Computed values

Calculations on Ca2BeSi3 (space group P3m1) with r²SCAN yield an E_form of -0.40 eV per atom.
With r²SCAN, we obtain for the niobium nickel phosphide NbNiP (space group Pnma, orthorhombic) an E_form of -0.91 eV per atom.
Calculations on CaMgSi (space group P4/nmm) with DD-r2SCANH yield a calculated E_gap of 0.47 eV. As measured, CaMgSi (Pnma) has a band gap of 0.26 eV (photoemission).
Calculations on Mg₂P₂Se₆ (space group R3̄, rhombohedral) with an independent-particle absorption spectrum (r2SCAN+rVV10, shifted to HSE06's gap) yield an ion-clamped dielectric constant within the independent-particle approximation (IPA) of 6.36, a Δn(ω→0) in the IPA of 0.343, a n(0) (IPA) of 2.52, a V-number of 12.4, a spread in the absorption edge across light polarizations of 0.18 eV and a calculated energy of the absorption threshold above the fundamental gap of 0.42 eV.
With vdW-DF-cx, we obtain for Ge₂TeI₂ (space group R3m, rhombohedral) an E_form of -0.20 eV per atom.
Calculations on Mo₃KHTe₃ (space group P6₃/m, hexagonal) with r2SCAN+rVV10 yield a density ρ of 6.38 g/cm^3 and a crystal binding energy relative to isolated atoms of 4.03 eV per atom.
With r2SCAN+rVV10, we obtain for ScBr2 (space group P-3m1) a magnetization M of 0.00 μB per atom.
Calculations on the silver iron gallium sulfide Ag₂FeGaS₄ (space group I4̄, tetragonal) with r2SCAN+rVV10 yield an electron DOS mass of 4.73 m₀, a lightest principal electron mass of 3.09 m₀, a maximum directional electron effective mass of 38.8 m₀, an energy separation to the next conduction band at the CBM of 0.02 eV, a density of states effective mass of holes m_dh of 8.27 m₀ and a smallest principal effective mass of holes of 3.53 m₀.
Calculations on the lithium gallium silicide Li₃Ga₅Si₂ (space group P4̄m2, tetragonal) with r²SCAN yield an average volume per atom of 16.6 Å³/atom.
With r²SCAN, we obtain for the lutetium hafnium rhodium antimonide LuHf₂Rh₂Sb₃ (space group P3m1, trigonal) an average volume per atom of 22.6 Å³/atom.
With r²SCAN, we obtain for Tl₂Si₂O₇ (space group C2/m, monoclinic) an E_form of -1.99 eV per atom.
With r²SCAN, we obtain for the hafnium tantalum carbide HfTa₃C₄ (space group R3̄m, rhombohedral) an average volume per atom of 11.4 Å³/atom.
With r2SCAN+rVV10, we obtain for ordered PtGe₀.₅Si₀.₅Se (space group R3, rhombohedral) an average volume per atom of 18.0 Å³/atom.
With r²SCAN, we obtain for the rhodium tantalum oxide RhTaO₄ (space group I4₁md, tetragonal) an E_form of -2.18 eV per atom.
Calculations on the rubidium gold hydride Rb₄Au₃H (space group Im3̄m, cubic) with r2SCAN+rVV10 with independent particles and r2SCAN+rVV10's gap yield an ion-clamped dielectric constant within the independent-particle approximation (IPA) of 5.86 and a spread in the absorption edge across light polarizations of 0.00 eV.
Calculations on MoAg₄Zn₅ intermetallic (space group P4/mmm, tetragonal) with r²SCAN yield a density ρ of 9.27 g/cm^3, an E_compound − E_competing phases of 68 meV/atom, a crystal binding energy relative to isolated atoms of 2.43 eV per atom and a N(E_F) of 0.27 per eV per atom.